With GGA-PBEsol, we obtain for HfTiZrSn (P4mm) a cell volume per atom of 20.1 Å³/atom.
With PET-OMat-S (machine-learned potential), we obtain for Sr₂CdPSb (Cmc2₁) a cell volume per atom of 30.9 Å³/atom.
With GGA-PBEsol, we obtain for Ge₄SSeTe₂ (R3m) (-0.5% (0001) biaxial strain) a cell volume per atom of 23.2 Å³/atom.
Calculations on Li₂SrSnSe₄ (I4̄2m) with MACE-MPA-0 (machine-learned potential) yield a cell volume per atom of 26.0 Å³/atom.
With GFN1-xTB (tight binding), we obtain for r-BN a cell volume per atom of 9.2 Å³/atom. Measurements on BN (F-43m) find a volume of 5.91 Å³/atom (diffraction).
With r²SCAN, we obtain for CaPd₂Sn (R3̄m) a cell volume per atom of 21.3 Å³/atom.
With LDA, we obtain for Ta₂GaC MAX phase a cell volume per atom of 13.7 Å³/atom.
With MS-B86bl, we obtain for Ca₂RuNiGe₂ (P4̄m2) a cell volume per atom of 20.3 Å³/atom.
Calculations on antiperovskite Mg₃NSb (-0.8% (001) biaxial strain) with SevenNet-0 (machine-learned potential) yield a cell volume per atom of 16.7 Å³/atom.
With r²SCAN, we obtain for Li₂TlAsI₆ (R3̄) (uniaxially strained by +2% along [0001]) a cell volume per atom of 38.6 Å³/atom.
Calculations on Ta₂VN₃ (P6̄2c) with HSE yield a cell volume per atom of 10.6 Å³/atom.
Calculations on Re₄S₄Te₃Se (R3m) with GGA-PBEsol yield a cell volume per atom of 20.4 Å³/atom.
Calculations on Y2In2AlN5 (R-3m) with r²SCAN yield a cell volume per atom of 12.5 Å³/atom.
With rVV10, we obtain for Ti2SnS3Se3 (P3m1) a cell volume per atom of 22.5 Å³/atom.
Calculations on Ga₃Al₂BAs₆ (P3m1) with HSE yield a cell volume per atom of 21.4 Å³/atom.
Calculations on CuPbSb (P2₁3) with mBEEF yield a cell volume per atom of 23.1 Å³/atom.
Calculations on Mo₂O₂IBr₃ (P1) with rVV10 (remark: doubtful: it relaxed to a cell whose proportions differ from the given one's by over 8%) yield a cell volume per atom of 23.6 Å³/atom.
With r²SCAN, we obtain for Hf₂TiV₃In₂C₂ (Fmmm) a cell volume per atom of 15.2 Å³/atom.
With LDA, we obtain for TlYS₂ (R3m) a cell volume per atom of 24.4 Å³/atom.
With PET-OMat-S+D3(BJ) (machine-learned potential), we obtain for Pb3Hg3SeTe5 (Pmm2) a cell volume per atom of 39.9 Å³/atom.
Calculations on Zn₄SSe₃ (P3m1) (pressurized to 3 GPa) with r²SCAN yield a cell volume per atom of 21.1 Å³/atom.
With r2SCAN+D3(BJ), we obtain for GeSiC (Imm2) a cell volume per atom of 14.2 Å³/atom.
With optB88-vdW, we obtain for CaY₂Pt₃ (P4/mmm) a cell volume per atom of 21.4 Å³/atom.
With SevenNet-l3i5 (machine-learned potential), we obtain for RbNaZnO₂ (I4mm) a cell volume per atom of 20.7 Å³/atom.
Calculations on Si₅C (P3m1) (+0.8% (0001) biaxial strain) with optPBE-vdW yield a cell volume per atom of 17.4 Å³/atom.
Calculations on AgSn4 (I4/mmm) with r²SCAN yield a cell volume per atom of 25.2 Å³/atom.
With PET-MAD-S 1.6 (machine-learned potential), we obtain for CaIn₂SiGe (C2/m) a cell volume per atom of 24.9 Å³/atom.
With r²SCAN, we obtain for Sb₂Ga₂S₅Se (C2) a cell volume per atom of 26.1 Å³/atom.
With r²SCAN, we obtain for TiNb₂Mn₃ (P4/mmm) (uniaxially strained by -0.5% along [100]) a cell volume per atom of 13.8 Å³/atom.
Calculations on TiPtCuAl (F4̄3m) with BLYP yield a cell volume per atom of 15.2 Å³/atom.
Calculations on B1 ZnO (uniaxially strained by +1.5% along [001]) with rigid-ion Morse (force field) yield a cell volume per atom of 9.1 Å³/atom. When unstrained ZnO (P63mc) is measured, the volume is 11.90 Å³/atom (293 K, diffraction).
Calculations on Kr (P6₃/mmc) (pressurized to 2 GPa) with PET-OMat-S+D3(BJ) (machine-learned potential) yield a cell volume per atom of 38.8 Å³/atom.